With DD-r2SCANH with spin-orbit coupling, we obtain for TeCl<sub>4</sub> in No. 92 a calculated band gap of 3.3 eV.

Calculations on rhombohedral CeCo6Ni6B6 in R-3m with the Hubbard-I limit (on PBEsol, with multiplets scaled to measurement) yield a f ion's valence in the Hubbard-I limit of 3 and an energy to bring an electron from the filled bands into the f shell, in the Hubbard-I limit of 4.5 eV.

With DFT (r2SCAN), we obtain for BaSi<sub>6</sub>ON<sub>8</sub> in No. 44 a density of 3.77 g/cm³, an energy above competing phases of -9 meV/atom and a cohesive energy of 5.99 eV/atom.

With DFT (r2SCAN), we obtain for Rb<sub>2</sub>Zr<sub>2</sub>O<sub>5</sub> in No. 12 a hole mass in the heaviest direction of 34.96 mₑ, a holes' distance to the next band at their edge of 0.16 eV, an electrons' least distance to the next band, among the states near their edge of 0.68 eV and a holes' least distance to the next band, among the states near their edge of 0.06 eV.

Calculations on RbGeH3 in P21/m with DFT (r2SCAN) yield a density of 2.83 g/cm³, an energy above competing phases of -36 meV/atom and a cohesive energy of 2.52 eV/atom.

Calculations on β-SnS in No. 63 with HSE06 with spin-orbit coupling yield a calculated band gap of 0.6 eV. When SnS (alpha-SnS, orthorhombic Pnma) is measured, the band gap is 1.05 eV.

Calculations on Mg<sub>2</sub>Ir<sub>3</sub>Ge in No. 164 with anisotropic Eliashberg theory in PBEsol yield a superconducting temperature by anisotropic Eliashberg theory of 0.0 K.

With r2SCAN, averaged at 300 K, we obtain for YOBr in R-3m a mean hole mass of 2.08 mₑ.

Calculations on CaHAsO<sub>4</sub> in No. 1 with DFT (r2SCAN) yield a static dielectric constant of 9.

Calculations on HfAu<sub>4</sub> in No. 11 with PBEsol, harmonic yield a mean force constant of Au by PBEsol of 120 N/m.

Calculations on LiBeSi in P4/nmm with DFT (r2SCAN) yield a density of 1.80 g/cm³, a cohesive energy of 3.36 eV/atom and a states at Fermi level of 0.244 per eV per atom.

Calculations on PbGeO<sub>3</sub> in No. 148 with r2SCAN+rVV10 yield a hole mass in the heaviest direction of 1.11 mₑ, a holes' distance to the next band at their edge of 1.06 eV, an electrons' least distance to the next band, among the states near their edge of 0.92 eV and a holes' least distance to the next band, among the states near their edge of 0.90 eV.